orthorhombic ordered Hf0.25Zr0.75VSn in Amm2 / SevenNet-0 (machine-learned potential) (remark: doubtful: it relaxed to a cell whose proportions differ from the given one's by over 8%) / arithmetic mean of the Voigt and Reuss shear moduli 23.59 GPa / E_VRH 64.71 GPa / maximum zone-centre phonon frequency ω_max of the modelled cell 240.1 cm^-1 / mixing energy relative to HfVSn and ZrVSn in the I4/mmm structure -0.089 meV/atom / ν_VRH 0.372 / speed of sound (longitudinal, polycrystalline) 3.885 km s⁻¹
orthorhombic ordered Ge0.5Si0.5O2 in Cmmm, +2% biaxial strain in the (001) plane, other dimensions held / GLLB-SC / calculated band gap 5.02 eV
monoclinic CoFe2Au6Zr3 in C2/m / HSE06 hybrid DFT / bulk modulus B 173 GPa
tetragonal ZnIr2V in P4/mmm, -1% biaxial strain in the (001) plane / OFR2 / V/N 13.5 Å3/atom
Hf10ZnCd in I4/mmm / optB88-vdW (remark: doubtful: it includes the strain energy of another functional's geometry) / mixing energy relative to Hf5Zn and Hf5Cd in the P4/mmm structure 14.87 meV/atom
rhombohedral In2B5Sb7 in R3m / HSE06 hybrid DFT / enthalpy of formation 0.31 eV/atom
Cr7Ge in Pm-3 / r2SCAN meta-GGA / enthalpy of formation 0.26 eV/atom
PdAl2 in Fm-3m, +1.2% biaxial strain in the (001) plane / optPBE-vdW (remark: without LO-TO splitting) / maximum zone-center phonon frequency (no LO-TO splitting) 275 cm^-1
beta-platinum(IV) oxide / HSE06 hybrid DFT / calculated band gap 1.85 eV; vs expt.: PtO2 (P-3m1): band gap 1.8 eV (nanostructure, quoted from Jin et al.)
27R-silicon carbide, +1.5% uniaxial strain along [1-100] / MACE-MPA-0 (machine-learned potential) (remark: without LO-TO splitting) / maximum zone-center phonon frequency (no LO-TO splitting) 868 cm^-1; vs expt.: unstrained SiC (3-layer polytype, F-43m): highest zone-centre phonon 795 cm⁻¹ (Raman)
15R-zinc sulphide, -3% uniaxial strain along [1-100] / r2SCAN meta-GGA / average transverse strain 0.889 %
Y2AgGe in Amm2, on the lattice of Y2AgSi / DFT (PBEsol) / electrical resistivity at 300 K 50.3 μΩ-cm